At the GGA-PBE level, hexagonal nitinol (P-6m2) (at p = 7.5 GPa) shows a density of states within about 0.2 eV of the Fermi level of 1.353 states/eV per atom and a mean Fermi velocity of 2.239 10⁵ m/s.

At the PET-OMat-S (machine-learned potential) level, tetragonal FePtNi₆ (P4/mmm) (biaxially strained by +3% in the (001) plane) shows an energy relative to the unstrained cell of 13.73 meV/atom and a mean in-plane stress, positive in tension of 5.874 GPa.

According to GGA-PBE, cubic double perovskite BYNO (under uniaxial strain of -4.5% in the [111] direction) has a hole mass (harmonic mean over directions) of 1.334 m_e.

According to GGA-PBEsol, tetragonal Ga₅As₄Sb (I-4m2) has a density of 5.365 g/cm³, a mean distance to the nearest neighbour of 2.480 Å, a lattice constant a of 4.074 Å, a lattice constant c of 28.73 Å and a mean distance from the As site to its 4 nearest neighbours of 2.468 Å.

At the SevenNet-0 (machine-learned potential) level, monoclinic NaSc₂LiO₄ (C2/m) shows a lowest optical phonon at the zone centre (negative if imaginary) of 104.8 cm⁻¹.

According to GGA-PBE, rhombohedral CdZnS₂ (R3m) (biaxially strained by -2% in the (0001) plane) has a strain normal to the (0001) plane of 1.419 %.

According to GGA-PBEsol, orthorhombic Pd₂NiB₃ (Cmcm) (under uniaxial strain of +1% in the [010] direction) has a longest distance from B to its first shell of neighbours of 1.819 Å and a mean transverse strain of -0.393 %.

According to GGA-PBEsol, monoclinic AlInGa₂Zn₂O₈ (Pm) (under uniaxial strain of -0.5% in the [100] direction) has an energy relative to the unstrained cell of 0.167 meV/atom and a uniaxial stress, positive in tension of -0.867 GPa.

At the GGA-PBEsol level, trigonal tin dioxide (P3₂21) shows a lowest optical phonon at the zone centre (negative if imaginary) of 96.19 cm⁻¹, a mean electronic relative permittivity of 3.965 and a long-wavelength refractive index (mean over directions) of 1.991. Experiment gives SnO2 (P42/mnm) an electronic permittivity of 4.1 (approximate value). Experiment gives SnO2 (tetragonal, P42/mnm) a refractive index of 1.996 (at 589 nm).

According to GGA-PBEsol, cubic Pt₃Al (Pm-3m) (under uniaxial strain of +1.5% in the [110] direction) has a volume of 14.6 Å³ per atom.

According to PET-OMat-S (machine-learned potential), orthorhombic TaMoCo₂ (Cmmm) has a volume of 13.5 Å³ per atom.

At the LDA level, cubic palladium ditelluride (Pa-3) shows an energy of formation of -0.32 eV per atom. As measured, PdTe2 (P-3m1) has a formation enthalpy of -75.75 kJ/mol (298.15 K, solution calorimetry).

At the AM05 level, cubic Ag₂CoSn (Fm-3m) shows an energy of formation of 0.33 eV per atom.

According to r²SCAN, monoclinic Ge₃HfO₈ (P2/m) has a hole mass (harmonic mean over directions) of 1.524 m_e.

According to PET-OMat-S (machine-learned potential), rhombohedral Ag₅Ge₂ (R-3m) (biaxially strained by -1% in the (10-10) plane) has a volume of 18.9 Å³ per atom.

At the revPBE level, cubic CuRh₂O₄ (Fd-3m) shows a net moment of 0.00 μB per atom.

According to GGA-PBE, trigonal GaTaCGe (P3m1) has a volume of 17.5 Å³ per atom.

At the GLLB-SC level, monoclinic WMo₃S₆Se₂ (Pm) (under uniaxial strain of +1% in the [010] direction) shows a hole mass (harmonic mean over directions) of 0.801 m_e.

According to r²SCAN, In2AlP3 (P3m1) has an elastic constant C33 of 146.7 GPa, an elastic constant C44 of 34.25 GPa, a Poisson's ratio (Hill average) of 0.276, a Vickers hardness (empirical estimate) of 5.914 GPa, a longitudinal speed of sound in a polycrystal of 5.594 km/s and a transverse speed of sound in a polycrystal of 3.110 km/s.

At the MACE-MPA-0 (machine-learned potential) level, tetragonal Mn₂GaAlGe₂ (P4mm) shows an elastic constant C44 of 49.13 GPa.

According to SevenNet-l3i5 (machine-learned potential), rhombohedral Mn₃Fe₃Ge₂ (R-3m) (remark: without LO-TO splitting) has a top optical phonon of 271 cm⁻¹.

At the PBE+D3(BJ) level, CuBiSCl2 (Cmcm) (-1% uniaxial strain along [100]) shows a volume of 21.2 Å³ per atom. Experimentally, unstrained CuBiSCl2 (Cmcm) has a volume of 21.81 Å³/atom (diffraction).

At the GGA-PBEsol level, tetragonal VNbS₄ (I-4m2) shows an energy of formation of -0.82 eV per atom.

At the vdW-DF-C09 level, In2GaAlO6 (P-6m2) shows a hole mass (harmonic mean over directions) of 1.711 m_e.

At the GGA-PBE level, SiO2 (R32) shows a lowest optical phonon at the zone centre (negative if imaginary) of 54.45 cm⁻¹, a mean electronic relative permittivity of 2.114, a long-wavelength refractive index (mean over directions) of 1.454 and a birefringence (extraordinary less ordinary index) of 0.017. Experimentally, SiO2 (amorphous) has a refractive index of 1.458 (fibre core). Experimentally, SiO2 (phase not stated) has a size of the birefringence of 0.009. Experimentally, SiO2 (α-quartz, P3121) has an electronic permittivity of 2.4.

At the rigid-ion Morse (force field) level, cubic BST50 (Fm-3m) (biaxially strained by +3% in the (001) plane) shows an energy relative to the unstrained cell of 14.68 meV/atom and a mean in-plane stress, positive in tension of 6.025 GPa.

According to PW91, AuSn3 (I4/mmm) has a density of states within about 0.2 eV of the Fermi level of 0.458 states/eV per atom.

At the r²SCAN+rVV10 level, WZrSSe3 (P3m1) (remark: doubtful) shows a density of states within about 0.2 eV of the Fermi level of 0.143 states/eV per atom.

At the GGA-PBEsol level, trigonal CdMnSe₂ (P3m1) shows a volume of 26.3 Å³ per atom.

According to r²SCAN, monoclinic Pd₂Ni₂SiGe₃ (Pm) (remark: doubtful: it includes the strain energy of another functional's geometry) has an energy of formation of -0.33 eV per atom.

According to CHGNet 0.3.0 (machine-learned potential), antifluorite rubidium selenide has a shear modulus (Hill average) of 7.30 GPa, a Young's modulus (Hill average) of 19.32 GPa, an elastic constant C11 of 29.72 GPa, an elastic constant C12 of 12.47 GPa, an elastic constant C44 of 6.53 GPa and a Poisson's ratio (Hill average) of 0.323.

According to SevenNet-0 (machine-learned potential), orthorhombic Sn₂S₃Se (Ima2) (biaxially strained by +1% in the (001) plane) has an energy relative to the unstrained cell of 0.935 meV/atom and a mean in-plane stress, positive in tension of 0.581 GPa.